Heusler HfCo2Al | r2SCAN meta-GGA | density of states within about 0.4 eV of the Fermi energy 0.360 states/eV per atom | spin polarization P close to the Fermi level 72.16 % | highest spin moment of any atom 0.769 μ_B
CoPd [P3m1], Li substituting for Pd (site 3 of 6), 16.7% Li | GGA-PBEsol | density of states within about 0.4 eV of the Fermi energy 0.950 states/eV per atom | spin polarization P close to the Fermi level -53.23 % | cell spin magnetic moment 11.57 μ_B | highest spin moment of any atom 1.855 μ_B
Sb3Se4, atomically thin sheet | r2SCAN meta-GGA (remark: doubtful) | density of states within about 0.4 eV of the Fermi energy 0.370 states/eV per atom
HfW2RuO8 [Cmm2] | r2SCAN+rVV10 | density of states within about 0.4 eV of the Fermi energy 0.324 states/eV per atom
Sc5Fe2Cu [Fmmm], neutral Sc vacancy (5-fold site), 32-atom cell | HISS | density of states within about 0.4 eV of the Fermi energy 0.576 states/eV per atom | spin polarization P close to the Fermi level -4.16 % | cell spin magnetic moment 9.038 μ_B | highest spin moment of any atom 2.877 μ_B
HfPTe [C2/m] | HSE06 hybrid DFT | density of states within about 0.4 eV of the Fermi energy 0.108 states/eV per atom
Sc4PtZn2Ga [R-3m], neutral Sc-on-Zn antisite, 32-atom cell | GGA-PBEsol | density of states within about 0.4 eV of the Fermi energy 0.769 states/eV per atom
Hf2Zr2Nb3N7 [C2/m] | r2SCAN meta-GGA | density of states within about 0.4 eV of the Fermi energy 0.349 states/eV per atom
TiV5Pt2 [P-4m2] | HSE06 hybrid DFT | density of states within about 0.4 eV of the Fermi energy 0.686 states/eV per atom | G_VRH 124.7 GPa | isotropic Young's modulus in the Voigt–Reuss–Hill (VRH) scheme 318.1 GPa | highest zone-center phonon frequency of the computed cell 374.6 cm⁻¹ | Ti3Pt–V3Pt mixing energy (Pm-3n endmembers as reference) -14.62 meV atom⁻¹ | polycrystalline Poisson's ratio ν (Hill average) 0.275
ScFe4Al8 [I4/mmm] | HSE06 hybrid DFT | density of states within about 0.4 eV of the Fermi energy 0.335 states/eV per atom | spin polarization P close to the Fermi level -27.18 % | highest spin moment of any atom 2.564 μ_B; vs measured: ordered moment 1.23 μB (single crystal, for Fe, 8 K, single-crystal neutron diffraction)
MgTiGa2 [P4/mmm] | r2SCAN-L | density of states within about 0.4 eV of the Fermi energy 0.412 states/eV per atom
MnFeSe2F2 [Pm] | r2SCAN+rVV10 | density of states within about 0.4 eV of the Fermi energy 0.464 states/eV per atom | spin polarization P close to the Fermi level -7.08 % | highest spin moment of any atom 4.104 μ_B
Ti5Ge3 [P63/mcm], Sc-for-Ge substitution, 1 in 12 | r2SCAN meta-GGA | density of states within about 0.4 eV of the Fermi energy 0.770 states/eV per atom
Rh3Co7 [P-6m2], Zn-for-Co substitution (site 3 of 4), 14.3% Zn | AM05 | density of states within about 0.4 eV of the Fermi energy 1.113 states/eV per atom | spin polarization P close to the Fermi level -22.33 % | cell spin magnetic moment 11.45 μ_B | highest spin moment of any atom 1.770 μ_B
Ta5MoIr6 [Amm2], far pair | vdW-DF-cx | density of states within about 0.4 eV of the Fermi energy 0.739 states/eV per atom
Sr2Pt3AgSn4 [P-4m2] | mBEEF | density of states within about 0.4 eV of the Fermi energy 0.430 states/eV per atom
PtNb2Te6 [C2/m] | optB88-vdW | density of states within about 0.4 eV of the Fermi energy 0.299 states/eV per atom
CuAl2-type AgIn2, W-for-Ag substitution, 1 in 8 | MVS | density of states within about 0.4 eV of the Fermi energy 0.474 states/eV per atom
Cr6AlP [Pm-3], Bi-for-P substitution, 1 in 4 | r2SCAN+SOC | density of states within about 0.4 eV of the Fermi energy 0.699 states/eV per atom
Hf2CSb [P63/mmc] | GGA-PBEsol | density of states within about 0.4 eV of the Fermi energy 0.417 states/eV per atom
Pt5SnSb [P4/mmm], neutral Sb vacancy, 28-atom cell | HISS | density of states within about 0.4 eV of the Fermi energy 0.248 states/eV per atom
ordered Mg0.8Zn0.2Rh [P4/mmm] | HISS | density of states within about 0.4 eV of the Fermi energy 0.336 states/eV per atom
Zr3GeN [Cmcm] | AM05 | density of states within about 0.4 eV of the Fermi energy 0.477 states/eV per atom
Ca3Pt6PdB2 [C2/m] | HSE06 hybrid DFT | density of states within about 0.4 eV of the Fermi energy 0.189 states/eV per atom
InGa2AlAs4 [C2/m], neutral In-on-Ga antisite, 32-atom cell | HSE06 hybrid DFT | density of states within about 0.4 eV of the Fermi energy 0.287 states/eV per atom
V5W11 [P4/mmm], neutral vanadium vacancy (site 1 of 3), 32-atom cell | r2SCAN meta-GGA | density of states within about 0.4 eV of the Fermi energy 0.589 states/eV per atom
NbCrGaC [P63mc] | rev-vdW-DF2 | density of states within about 0.4 eV of the Fermi energy 0.692 states/eV per atom
Pt4GaSn [P4/mmm], neutral Pt-on-Ga antisite, 24-atom cell | GGA-PBEsol | density of states within about 0.4 eV of the Fermi energy 0.496 states/eV per atom
Ti6Rh7Al16 [Fm-3m] | GGA-PBEsol | density of states within about 0.4 eV of the Fermi energy 0.559 states/eV per atom
ScSe [P63/mmc] | DFT-LDA | density of states within about 0.4 eV of the Fermi energy 0.681 states/eV per atom
Ca3Au4Ge2 [C2/m] | GGA-PBEsol | density of states within about 0.4 eV of the Fermi energy 0.430 states/eV per atom
Ti6WIr5 [Cmmm], neutral Ir vacancy (site 1 of 3), 36-atom cell | DFT-LDA | density of states within about 0.4 eV of the Fermi energy 0.725 states/eV per atom